1. NiPdGe2 (P21/m): SevenNet-0 (machine-learned potential) atomic volume 15.1 Å^3/atom
2. Nb7Co6 (R-3m), +4.5% biaxial strain in the (0001) plane: GGA-PBE lattice strain perpendicular to the (0001) planes -3.322 %
3. CdSiN$_2$ (R3m): PBE+D3 (remark: without LO-TO splitting) maximum zone-center phonon frequency (no LO-TO splitting) 1063 cm⁻¹
4. VCoP2S6 (C2): r²SCAN+rVV10 (remark: doubtful: it includes the strain energy of another functional's geometry) formation energy -0.63 eV/atom
5. Li3BiS3 (R3c), at 20 GPa: GGA-PBEsol atomic volume 13.9 Å^3/atom
6. TiNbN2 (I41/amd): r²SCAN atomic volume 10.2 Å^3/atom
7. chalcopyrite MgGeAs$_2$: WC Debye temperature from elastic wave velocities 274.6 K
8. LaYO3 (P-3m1), +1% biaxial strain in the (10-10) plane: GGA-PBEsol ΔE vs. the undeformed cell 0.948 meV/atom, direction-averaged in-plane stress σ$_{ip}$ (positive for tension) 1.033 GPa
9. Bi2FeAlO6 (Fm-3m): GGA-PBE formation energy -1.50 eV/atom
10. KSrCO3F (P-6m2), +3% uniaxial strain along [0001]: r²SCAN atomic volume 16.4 Å^3/atom [experimental value: unstrained KSrCO3F (P-6m2): volume 16.07 Å³/atom (293 K, diffraction)]
11. Ga4Ge (R-3m): DFT-LDA (remark: doubtful: the gap is so narrow that the bands may be crossed or inverted) calculated band gap 0.10 eV
12. ordered MoS$_{1.25}$Se$_{0.75}$ (P3m1), -1% biaxial strain in the (0001) plane: GFN1-xTB (tight binding) (remark: doubtful: it relaxed to a cell whose proportions differ from the given one's by over 8%) hole eff. mass (directional harmonic avg.) 1.656 m0, ΔE vs. the undeformed cell 2.048 meV/atom, direction-averaged in-plane stress σ$_{ip}$ (positive for tension) -1.790 GPa
13. SrPbRu$_2$O$_6$ (Pmn2$_1$): GGA-PBE calculated band gap 0.00 eV
14. 2H-CuInO$_2$ (P6$_3$/mmc): GW (G0W0 from PBE) calculated band gap 1.31 eV
15. PdTeSe (P3m1), +1.5% biaxial strain in the (0001) plane: PBE+D3(BJ) lattice strain perpendicular to the (0001) planes -1.798 %
16. hexagonal La2O3 (P-3m1), +0.8% biaxial strain in the (0001) plane: r²SCAN lattice constant a 3.962 Å, unit-cell edge length c 6.057 Å, density 6.569 g/cm³, nearest-neighbor distance averaged over all atoms 2.448 Å, shortest La–X distance (X in the first shell) 2.377 Å, maximum distance from La to its first-shell neighbors 2.730 Å [experimental value: unstrained La2O3 (P-3m1): density 6500 kg/m³; unstrained La2O3 (hexagonal, P-3m1): a = 3.94, c = 6.13 Å]
17. Ag$_9$InSnBi (P3m1): AM05 mean density of states in a window of roughly ±0.4 eV centred on E$_F$ 0.308 states/eV per atom
18. A-site-ordered perovskite CaCu$_3$Ru$_4$O$_{12}$: vdW-DF-C09 magnetic moment 0.00 Bohr magnetons per atom
19. V$_3$Sb$_2$ (R$\bar{3}$m), +2% biaxial strain in the (0001) plane: GGA-PBE atomic volume 18.6 Å^3/atom
20. Al$_3$NPAs (P3m1): SevenNet-l3i5 (machine-learned potential) G$_{Hill}$ 27.58 GPa, Hill-averaged Young's modulus 74.30 GPa, elastic modulus C$_{11}$ 113.3 GPa, elastic modulus C$_{12}$ 67.92 GPa, elastic modulus C$_{13}$ 56.42 GPa, elastic modulus C$_{33}$ 142.1 GPa
21. Cu2CdSnTe2S2 (Fmm2), +2% biaxial strain in the (001) plane: GGA-PBEsol maximum distance from Sn to its first-shell neighbors 2.753 Å, lattice strain perpendicular to the (001) planes -2.584 %
22. SnPbSi (P3m1): MS2 mean density of states in a window of roughly ±0.2 eV centred on E$_F$ 0.225 states/eV per atom
23. trigonal Ge3SSeTe (P3m1): B3LYP calculated band gap 1.39 eV
24. Ba$_2$Au$_3$Sb$_3$O$_8$ (R32), at 7.5 GPa: GGA-PBE (remark: doubtful) shortest Sb–X distance (X in the first shell) 2.177 Å
25. BAlN$_2$ (P$\bar{4}$m2), -1.5% biaxial strain in the (001) plane: PET-OMAD-S (machine-learned potential) atomic volume 7.9 Å^3/atom
26. InGaSb2 (Cm): PET-OMAD-S (machine-learned potential) atomic volume 31.5 Å^3/atom
27. CrOI, sheet: GGA-PBEsol (remark: not the ground state) magnetic moment 1.00 Bohr magnetons per atom
28. CoCu (P$\bar{6}$m2), -1% uniaxial strain along [11-20]: r²SCAN magnetic moment 0.91 Bohr magnetons per atom
29. WReS$_2$Te$_2$ (P$\bar{6}$m2): r²SCAN+rVV10 mean density of states in a window of roughly ±0.2 eV centred on E$_F$ 0.299 states/eV per atom
30. Eu$_3$Zn$_4$Si$_4$ (Immm): PBE+U formation energy -0.41 eV/atom
31. H$_2$SiMoO$_6$ (R$\bar{3}$): GGA-PBE atomic volume 7.7 Å^3/atom
32. BaMn$_6$CoO$_{12}$ (R$\bar{3}$): PBE+U formation energy -2.01 eV/atom